{"formula": "gold silicide (AuSi)", "sg": "Cmcm", "case": "(110) surface", "xc": "RPBE", "DFT-RPBE adsorption energy E_ads of H [eV]": 0.241, "RPBE Ead(CO) [eV]": -0.38, "ΔE(*H) − ΔE(*CO) (GGA-RPBE) [eV]": 0.62}
{"formula": "CdLi₂GeO₄", "sg": "Pmn2₁", "xc": "DD-r2SCANH with spin-orbit coupling", "excess of the smallest direct bandgap over the fundamental bandgap at the DD-r2SCANH level [eV]": 0.13}
{"formula": "Sb₂Si₃O₉", "sg": "P6₃/m", "xc": "HSE", "atomic volume [Å³ per atom]": 14.2}
{"formula": "Zr-Cu-Sn compound ZrCuSn₂", "sg": "P4/nmm", "case": "(112) surface", "xc": "r²SCAN", "surface energy γ [J/m^2]": 1.08}
{"formula": "Sr₃Ge₂O₇", "sg": "I4/mmm", "xc": "a search for surface states (r2SCAN)", "theoretical energy depth to which empty surface states extend into the bandgap [eV]": 0.00, "theoretical extent of occupied surface states into the band gap [eV]": 0.00, "theoretical total in-gap energy width of surface states [eV]": 0.00}
{"formula": "platinum tin oxide (PtSnO₄)", "sg": "I4₁md", "case": "neutral O vacancy (VO), O-rich", "xc": "HSE", "defect formation energy [eV]": 3.22}
{"formula": "PtAgBi2", "sg": "P-3m1", "case": "(10-10) surface", "xc": "r²SCAN", "work function Φ [eV]": 4.19}
{"formula": "EuYIn", "sg": "P63/mmc", "xc": "PBEsol, harmonic", "lowest zone-centre optic phonon wavenumber calculated with PBEsol (negative when imaginary) [1/cm]": 65, "GGA-PBEsol frequency of the top Gamma-point phonon excluding the LO shift [1/cm]": 156, "min ωph(q) over cell-doubling q (PBEsol, < 0 if imaginary) [1/cm]": -14, "PBEsol minimum phonon frequency ω_min (negative if imaginary, otherwise set to 0) [1/cm]": -14, "maximum phonon frequency (PBEsol) [1/cm]": 160}
{"formula": "lithium copper germanide (Li₅Cu₂Ge₂)", "sg": "P3̄m1", "xc": "r²SCAN", "atomic volume [Å³ per atom]": 13.8}
{"formula": "SrRh3Zn2", "sg": "P6/mmm", "xc": "r²SCAN", "modulus of rigidity (G) [GPa]": 54, "Young's modulus E [GPa]": 141}
{"formula": "Er3CuGa2Al3", "sg": "P-62m", "case": "(21-30) surface", "xc": "r²SCAN", "surface energy γ [J/m^2]": 1.45}
{"formula": "orthorhombic germanium monosulfide", "sg": "Pnma", "case": "scheme: MBD-FI, parts: layers", "xc": "the tool for HSE06 with many-body dispersion", "HSE06 exfoliation energy without dispersion correction [meV/Å²]": 8.1}
{"formula": "strontium ruthenium oxide (Sr₆Ru₃O₁₄)", "sg": "P3", "xc": "r2SCAN+rVV10", "ΔHf [eV atom⁻¹]": -2.21}
{"formula": "MgLa₂GeO₆", "sg": "R3̄", "xc": "a hybrid's calculation of manganese's light (HSE06 ΔSCF on r2SCAN+U's structure, scaled to measurement)", "Mn²⁺ photoluminescence (PL) energy [eV]": 1.553}
{"formula": "barium triselenide (BaSe₃)", "sg": "P4̄2₁m", "expt.": "density = 5.52 g/cm³ (BaS3 type, X-ray powder diffraction)", "xc": "r2SCAN+rVV10", "crystallographic density Dx [g cm⁻³]": 5.49, "decomposition energy (negative if stable) [meV atom⁻¹]": -42, "cohesion energy [eV atom⁻¹]": 3.84}
{"formula": "iron vanadium telluride (FeVTe₃)", "sg": "P2₁/m", "case": "(100) surface", "xc": "r2SCAN+rVV10", "work function Φ [eV]": 4.91}
{"formula": "α-tantalum hemicarbide", "expt.": "volume = 13.77 Å³/atom (293 K, diffraction)", "xc": "r²SCAN", "atomic volume [Å³ per atom]": 13.8}
{"formula": "orthorhombic perovskite VYbO₃", "expt.": "ordered moment = 1.37 μB (for V, 1.5 K, neutron powder diffraction)", "xc": "r²SCAN", "largest local moment [μB]": 1.24, "μ0M [T]": 0.21}
{"formula": "Ba4In2Te2Se5", "sg": "P4/mbm", "xc": "r2SCAN+rVV10", "modulus of rigidity (G) [GPa]": 18, "Young's modulus E [GPa]": 46}
{"formula": "tungsten nitride (W₅N₆)", "sg": "P6₃/mcm", "xc": "r²SCAN", "atomic volume [Å³ per atom]": 10.6}
{"formula": "antiperovskite Sc3InN", "sg": "Pm-3m", "xc": "r2SCAN+rVV10", "net magnetization [μB/atom]": 0.00}
{"formula": "Sm-Cr-Al compound SmCr₄Al₈", "sg": "I4/mmm", "xc": "r2SCAN+rVV10", "atomic volume [Å³ per atom]": 16.3}
{"formula": "stannite CdCu₂GeTe₄", "case": "O interstitial (Oᵢ)", "xc": "the study of a defect (r2SCAN+rVV10, against HSE06's band edges)", "ΔEf of the defect at midgap under optimal growth conditions for its formation [eV]": 2.50, "midgap interstitial formation energy E_form relative to the elemental phase [eV]": -0.29}
{"formula": "Ca₇Zr₈SnB₁₆O₄₈", "sg": "R3̄", "xc": "PBE0", "crystallographic density Dx [g cm⁻³]": 3.74, "decomposition energy (negative if stable) [meV atom⁻¹]": 23}